Crystal & Space group & Case & Theory & Remark & Result & experiment \\
\hline
ordered Mg$_{0.25}$Zn$_{0.75}$S$_{0.75}$Se$_{0.25}$ & Cm, no. 8 & (010) surface plane, 7.8 Å film & PBE+D3 & - & ionization potential 6.21 eV & - \\
La$_{3}$LuO$_{6}$ & P3m1, no. 156 & - & GGA-PBE & - & formation energy per atom -3.45 eV per atom & - \\
ordered Cd$_{0.25}$Hg$_{0.25}$Zn$_{0.5}$S & P3m1, no. 156 & (11$\bar{2}$0) surface plane, 7.9 Å film & r²SCAN & - & ionization potential 6.19 eV & - \\
ordered SnS$_{0.5}$Se$_{0.5}$Te & P3m1, no. 156 & - & DFT-LDA & - & DOS near E$_{F}$ (about ±0.4 eV) 0.411 states/eV per atom; shear modulus (VRH average) 13.39 GPa; Young's modulus (Voigt–Reuss–Hill average) 35.88 GPa; elastic constant C$_{11}$ 82.42 GPa; elastic constant C$_{12}$ 43.20 GPa; elastic constant C$_{13}$ 22.22 GPa & - \\
Mo2ZrTiO8 & C222 & - & GGA-PBEsol & - & net magnetic moment μ 0.28 μ_B/atom & - \\
HfZr$_{2}$VSe$_{8}$ & C2/m, no. 12 & freestanding sheet, 1 layer & PBE+D3(BJ) & - & formation energy per atom -1.02 eV per atom & - \\
ordered W$_{0.5}$Mo$_{0.5}$Ge$_{0.5}$Si$_{1.5}$ & Amm2, no. 38 & (010) surface plane, 9.1 Å film & GGA-PBE & doubtful: it includes the strain energy of another functional's geometry & surface energy 2.06 J/m^2 & - \\
ordered Sn$_{0.1}$Si$_{0.4}$Ge$_{0.5}$ & R3m, no. 160 & neutral silicon-site vacancy (site 1 of 4), 30-atom cell & r²SCAN & - & DOS near E$_{F}$ (about ±0.4 eV) 0.190 states/eV per atom & - \\
Ba$_{2}$SnO$_{4}$ & - & slab cut parallel to the (001) plane, about 13 Å thick & TPSS & - & ionization potential 3.71 eV & - \\
In2PBr & Pmn21 & (100) surface, 6.2 Å film & GGA-PBEsol & - & ionization potential 4.67 eV & - \\
CaHfIrZn & F$\bar{4}$3m, no. 216 & (110) surface plane, 4.7 Å film & GGA-PBEsol & - & work function Φ 3.05 eV & - \\
WMoIrCu5 & Amm2 & - & vdW-DF-cx & - & DOS near E$_{F}$ (about ±0.4 eV) 0.703 states/eV per atom & - \\
LaLuTa$_{2}$O$_{8}$ & C2, no. 5 & tantalum-site hafnium (site 1 of 2), 1 in 4 & SevenNet-0 (machine-learned potential) & - & substitution energy E$_{sub}$ 0.37 eV & - \\
Al2NP & P3m1 & - & DFT-LDA & doubtful: it includes the strain energy of another functional's geometry & formation energy per atom -0.89 eV per atom & - \\
CsTlSnF$_{6}$ & P3m1, no. 156 & neutral native fluorine interstitial, 27-atom cell & PW91 & - & total spin moment m$_{s}$ of the cell 1 Bohr magnetons; largest single-site spin moment (m$_{max}$) 0.398 Bohr magnetons & - \\
cubic Nb$_{3}$Sn & - & - & GGA-PBEsol & - & DOS near E$_{F}$ (about ±0.4 eV) 1.168 states/eV per atom; highest Gamma-point phonon wavenumber of the calculated cell 207.6 cm-1 & - \\
ordered Hf$_{0.5}$Zr$_{0.5}$N & Pm, no. 6 & nitrogen-site carbon (site 2 of 6), 16.7% C & LAK & - & DOS near E$_{F}$ (about ±0.4 eV) 0.278 states/eV per atom & - \\
TiRuO$_{4}$ & Cmmm, no. 65 & (010) surface plane, 13.2 Å film & GGA-PBEsol & - & surface energy 0.66 J/m^2 & - \\
MgZnO2 & P3m1 & neutral Cu interstitial, 36-atom cell, from the pure elements & GGA-PBEsol & - & defect formation energy 3.95 eV & - \\
EuFe$_{2}$As$_{2}$ & I4/mmm, no. 139 & - & GGA-PBEsol & - & DOS near E$_{F}$ (about ±0.4 eV) 1.470 states/eV per atom; spin polarization near the Fermi level 56.62 %; largest single-site spin moment (m$_{max}$) 6.657 Bohr magnetons & ordered moment 6.8 μB (for Eu, in the orthorhombic phase that it takes on cooling) \\
Hg$_{3}$STe$_{2}$ & P3m1, no. 156 & mercury-site cadmium (next to 4 Te), 1 in 12 & GGA-PBE & doubtful: it includes the strain energy of another functional's geometry & substitution energy E$_{sub}$ -0.35 eV & - \\
Sr2ZrTiO6 & I4/m & - & GGA-PBEsol & - & calculated energy band gap 2.67 eV & - \\
Rh2O3(II)-type In$_{2}$O$_{3}$ & - & - & GGA-PBE & - & volume 12.7 Å³/atom & In2O3 (R-3c): volume 12.61 Å³/atom (diffraction) \\
hcp Sc & - & (0001) surface plane, 7.6 Å film & GGA-PBEsol & - & work function Φ 3.52 eV & Sc (hcp, P63/mmc): work function 3.5 eV \\
Cs$_{2}$PdC$_{2}$ & P$\bar{3}$m1, no. 164 & (11$\bar{2}$0) surface plane, 5.8 Å film & GGA-PBE & - & electron affinity (EA) 0.71 eV & - \\
L12 Cu3Au & Pm-3m & neutral Au vacancy, 32-atom cell & r²SCAN & - & DOS near E$_{F}$ (about ±0.4 eV) 0.289 states/eV per atom & - \\
Ti$_{2}$WNbSi$_{4}$ & Pmm2, no. 25 & - & r²SCAN & - & unit-cell parameter a 3.276 angstrom; b lattice parameter 7.828 angstrom; unit cell dimension c 4.670 angstrom; ρ 6.723 g/cc; average nearest-neighbor distance 2.596 angstrom; average distance from Nb to its 12 nearest neighbors 2.824 angstrom & - \\
AlIn$_{2}$Ga$_{3}$P$_{6}$ & Cm, no. 8 & - & GGA-PBE & doubtful & electron band mass 0.23 m0 & - \\
Hf3S4Se2 & - & Br substituting for S (site 1 of 2) in a sheet, 25% Br & GGA-PBE & doubtful & work function Φ 4.41 eV & - \\
Ca$_{2}$Si$_{3}$C & R32, no. 155 & - & GGA-PBEsol & - & DOS near E$_{F}$ (about ±0.4 eV) 0.299 states/eV per atom & - \\
IrCoPd$_{2}$As$_{2}$ & Pmn2$_{1}$, no. 31 & - & GGA-PBE & - & incompressibility 170 GPa & - \\
NiPt & - & slab cut parallel to the (110) plane, about 12 Å thick ({100} on the underlying cubic axes), with Cu for the outermost Pt & GGA-PBE & - & average nearest-neighbor distance 2.555 angstrom; height difference Δz between the highest and lowest atoms 9.335 angstrom; nearest-neighbor distance between a substituted site and the rest of the film 2.538 angstrom & - \\